When NaYS2 in R-3m is calculated with r2SCAN, the volume is 22.6 Å³ per atom. Experiment gives NaYS2 (R-3m) a volume of 22.49 Å³/atom (302 K, diffraction).

We ran PBEsol on the (110) face of tetragonal NbTaC₂ in P4/mmm (film 4.4 angstroms in thickness) and found that its mean distance to the nearest neighbour is 2.135 Å, its distance between the film's outermost nuclei is 2.291 Å and its shortest distance between two atoms is 2.118 Å.